DFT results

In2Ga2NSb3 [P3m1], in the In2Al2NSb3 lattice by HSEsol → calculated E_gap 0.00 eV
CaIn2SnO6 [R3] by r²SCAN (remark: without LO-TO splitting) → top zone-centre optical mode 617 1/cm
PdRhIn2 [Fm-3m] by PBEsol+DMFT → highest long-lived on-site d-electron moment in the paramagnetic (PM) phase 0.064 Bohr magnetons, instantaneous d-shell moment (maximum over sites) 1.107 Bohr magnetons, quasiparticle mass renormalisation 1.074
FeSi-type RuSi, biaxially strained by -1% in the (111) plane by rSCAN → calculated E_gap 0.27 eV [observed: unstrained RuSi (P213): band gap = 0.26 eV (electrical transport)]
NbTa2C2 [R-3m] by PET-OMAD-S (machine-learned potential) → enthalpy of formation -0.66 eV per atom
Mg4GeS2O3 [Cm] by GGA-PBEsol (remark: without LO-TO splitting) → top zone-centre optical mode 601 1/cm
SrPd2Sn2 [C2/m] by MACE-MPA-0 (machine-learned potential) (remark: without LO-TO splitting) → top zone-centre optical mode 170 1/cm
CoPdNi4 [F-43m] by HSE (remark: doubtful: the run may have ended in a false, metastable or unconverged electronic or spin state; without LO-TO splitting) → top zone-centre optical mode 301 1/cm